Computed values

At the GGA-PBEsol level, InCuPtSn in F-43m shows an electronic density of states near the Fermi level (within about 0.2 eV) of 0.494 states/eV per atom and an average v<sub>F</sub> of 7.475 10⁵ m/s.
At the r²SCAN level, Cs2NiF6 in Fm-3m shows a calculated minimum direct energy gap of 2.491 eV.
At the DFT-LDA level, tetragonal Pb<sub>4</sub>Al<sub>2</sub>TaNbO<sub>12</sub> in I4/mmm shows a calculated bandgap of 1.09 eV.
At the HSE level, cubic titanium dioxide (TiO<sub>2</sub>) in Fd-3m ([001] axis strained uniaxially by -2.4%) shows a calculated minimum direct energy gap of 4.729 eV. In experiments on unstrained TiO2 (anatase, I41/amd), the smallest direct gap is 3.5 eV.
According to rVV10, trigonal germanium diselenide (GeSe<sub>2</sub>) in P-3m1 has a ρ of 5.421 g/cm^3, a mean NN distance of 2.636 angstrom, a unit-cell parameter a of 3.713 angstrom, a unit cell dimension c of 5.913 angstrom and a ⟨d⟩ from the Ge site to its 6 NNs of 2.636 angstrom. When GeSe2 (layered, α-GeS2 type, P21/c) is measured, the density is 4.39 g/cm³.
At the GGA-PBEsol level, orthorhombic Mg<sub>2</sub>Pb<sub>3</sub>S<sub>4</sub>Se in Imm2 (biaxially strained by +3% in the (001) plane) shows an electron band mass of 0.22 mₑ.
At the GGA-PBE level, rhombohedral Al<sub>2</sub>PAs in R3m shows a unit-cell parameter a of 3.972 angstrom, a unit cell dimension c of 19.46 angstrom, a ρ of 2.995 g/cm^3 and a mean NN distance of 2.410 angstrom.
At the PBE+D3(BJ) level, monoclinic CuTe<sub>2</sub>Cl in P2<sub>1</sub>/c shows a calculated minimum direct energy gap of 0.727 eV.
At the PBE+D3(BJ) level, monoclinic SnGeSiN<sub>4</sub> in Pm shows an electron band mass of 0.30 mₑ.
At the revTPSS level, CsKH2 in R-3m (remark: doubtful: it includes the strain energy of another functional's geometry) shows a heat of formation of -0.23 eV per atom.
According to r²SCAN, GaAl2P2Sb in Imm2 has a volume of 23.1 Å3/atom.
According to MACE-MPA-0 (machine-learned potential), tetragonal InPS<sub>4</sub> in I-4 ([100] axis strained uniaxially by +1%) has a ΔE vs. the undeformed cell of 0.173 meV atom⁻¹ and a uniaxial stress (tension positive) of 0.212 GPa.
According to GGA-PBEsol, monoclinic Ba<sub>3</sub>Al<sub>2</sub>ZrO<sub>8</sub> in Cm (at the lattice parameters of Ba<sub>3</sub>Al<sub>2</sub>TiO<sub>8</sub>) has a directional harmonic mean hole mass ⟨1/m<sub>h</sub>*⟩⁻¹ of 2.842 mₑ.
According to Stillinger-Weber (force field), hexagonal cadmium selenide ([0001] axis strained uniaxially by +1%) (remark: without LO-TO splitting) has a top zone-centre optical mode of 259 cm^-1.
According to GGA-PBEsol, rock-salt rubidium hydride in Fm-3m (biaxially strained by +0.75% in the (001) plane) has a ρ of 2.746 g/cm^3, a mean NN distance of 2.949 angstrom, a shortest H–neighbor distance in the first coordination shell of 2.949 angstrom, a largest H–ligand distance in the first coordination shell of 2.978 angstrom and a strain along the (001) plane normal of -0.233 %. In experiments on unstrained RbH (rock salt, Fm-3m), the density is 2.6 g/cm³ (direct determination).
According to GGA-PBE, C54 TiSi2 in Fddd (+2.25% biaxial strain in the (001) plane) has a volume of 14.7 Å3/atom. As measured, unstrained TiSi2 (Fddd) has a volume of 14.14 Å³/atom (diffraction).
At the Tersoff (force field) level, hexagonal-diamond Ge in P63/mmc shows a modulus of rigidity (Hill average) of 58.08 GPa, a Hill-averaged Young's modulus of 138.8 GPa, an elastic tensor component C<sub>11</sub> of 156.7 GPa, an elastic tensor component C<sub>12</sub> of 39.39 GPa, an elastic tensor component C<sub>13</sub> of 31.24 GPa and an elastic tensor component C<sub>33</sub> of 164.9 GPa. When Ge (Fd-3m) is measured, the shear modulus is 56.4 GPa (isotropic-solid value) and the Young's modulus is 131.9 GPa (298 K).
According to GGA-PBEsol, NaTl-type LiCd has a ρ of 5.527 g/cm^3, a mean NN distance of 2.856 angstrom, a unit-cell parameter a of 6.595 angstrom and a ⟨d⟩ from the Cd site to its 8 NNs of 2.856 angstrom. When it is measured, a = 6.703 Å (cubic).
At the SevenNet-l3i5 (machine-learned potential) level, AgPbAs in P42/mmc (at 3 GPa) shows a volume of 27.3 Å3/atom.
At the GGA-PBE level, 24R-silicon carbide in R3m shows a volume of 10.5 Å3/atom. Experiment gives it a volume of 10.37 Å³/atom (24-layer polytype, diffraction).
According to GGA-PBEsol, L10 PtPd has a ρ of 16.93 g/cm^3, a mean NN distance of 2.754 angstrom, a unit-cell parameter a of 2.754 angstrom, a unit cell dimension c of 3.898 angstrom and a ⟨d⟩ from the Pt site to its 12 NNs of 2.755 angstrom.
At the optB88-vdW level, Mo4Se7Te in Cm shows a lowest q = 0 optical phonon frequency ν<sub>opt</sub> (minus sign if imaginary) of 94.69 cm^-1.
At the AM05 level, tetragonal ThNi<sub>2</sub>Ge<sub>2</sub> in I4/mmm (remark: without LO-TO splitting) shows a top zone-centre optical mode of 261 cm^-1.
According to GW (G0W0@PBE), β-CdH<sub>2</sub>O<sub>2</sub> ([11-20] axis strained uniaxially by +4.5%) has a calculated minimum direct energy gap of 3.798 eV.
At the PBE+D3(BJ) level, In3Ga4AlSe8 in P3m1 shows a calculated bandgap of 0.62 eV.
At the GGA-PBEsol level, WSiC2 in P3m1 (+3% shear strain between [11-20] and [1-100]) shows a mean NN distance of 1.917 angstrom, a shortest W–neighbor distance in the first coordination shell of 1.976 angstrom and a largest W–ligand distance in the first coordination shell of 2.097 angstrom.
According to PET-MAD-S 1.6 (machine-learned potential), orthorhombic HgTe<sub>2</sub>I in Pmma has a lowest q = 0 optical phonon frequency ν<sub>opt</sub> (minus sign if imaginary) of 11.07 cm^-1.
At the MACE-MPA-0 (machine-learned potential) level, rhombohedral ScInO<sub>3</sub> in R32 (biaxially strained by -4.5% in the (0001) plane) shows a volume of 12.1 Å3/atom.
According to GGA-PBEsol, orthorhombic zirconium germanate (ZrGeO<sub>4</sub>) in Cmmm (remark: without LO-TO splitting) has a top zone-centre optical mode of 781 cm^-1. As measured, ZrGeO4 (I41/a) has a highest zone-centre phonon of 802 cm⁻¹ (powder, Raman spectroscopy).
According to r²SCAN+D3(BJ)-ATM, cubic CdO6Sr2W (remark: doubtful: it includes the strain energy of another functional's geometry) has an E − E(I4/m) of 53.83 meV atom⁻¹.
At the DFT-LDA level, orthorhombic WNb in Cmmm (at the lattice parameters of WMo) shows an electronic density of states near the Fermi level (within about 0.2 eV) of 0.554 states/eV per atom and an average v<sub>F</sub> of 8.369 10⁵ m/s.
At the GGA-PBE level, a sheet of CaO shows an average in-plane Young's modulus of the sheet of 120.7 N/m.